DFT results

crystal  symmetry  system  measured  functional  remark  result
tetragonal NiSi  P4/mmm  -  NiSi (Pnma): Debye temperature 497 K (single crystal, calorimetric, T^3 term of the low-temperature specific heat)  DFT (PBEsol)  -  θ_D from elastic constants 307.3 K
beta-Mg2P2O7  -  -  -  DFT (r2SCAN)  -  theoretical E_gap 6.38 eV
Pd5Ag2As  I4/mmm  -2.25% biaxial strain in the (110) plane  -  DFT (r2SCAN)  -  average DOS within approximately ±0.2 eV of the Fermi level 0.458 states/eV per atom; energy difference ΔE with respect to the unstrained lattice 2.985 meV per atom; mean in-plane normal stress in the tension-positive convention -1.184 GPa
trigonal Ni4In3Sn3  P3m1  -  -  DFT (r2SCAN)  doubtful  average DOS within approximately ±0.2 eV of the Fermi level 0.408 states/eV per atom
cubic Sr2TiSnO6  Fm-3m  -  -  r2SCAN+rVV10  doubtful  m_e* 3.22 m0
AgPtAu6  I4/mmm  +1.5% biaxial strain in the (110) plane  -  DFT (r2SCAN)  -  strain perpendicular to the (110) plane -2.253 %
Y4O4IBr3  I4mm  on the lattice of Np4O4IBr3  -  MVS  -  theoretical direct gap E_g,dir 4.878 eV
orthorhombic Ti2W10Al3Cu  Fmm2  +3% isotropic strain within the (001) plane  -  HISS  -  average DOS within approximately ±0.4 eV of the Fermi level 0.550 states/eV per atom
tetragonal BaRuPF  P4/nmm  -  -  PET-MAD-S 1.6 (machine-learned potential)  -  C44 36.67 GPa; Hill-averaged Poisson ratio 0.254; longitudinal wave velocity of the polycrystalline aggregate 4.593 km/s; aggregate shear-wave velocity V_S 2.638 km/s; θ_D from elastic constants 323.7 K
Sc6ZrNb  Pmm2  -  -  DFT (r2SCAN)  -  heat of formation 0.04 eV atom⁻¹
Ca2Ni6Cu3Ag  Imm2  +1.5% uniaxial strain along [001], other dimensions held  -  MACE-MPA-0 (machine-learned potential)  -  energy difference ΔE with respect to the unstrained lattice 1.603 meV per atom; σ (uniaxial, tension positive) 2.258 GPa
BaPbSnBiO6  F-43m  -  -  DFT (r2SCAN)  -  atomic volume 15.2 Å^3/atom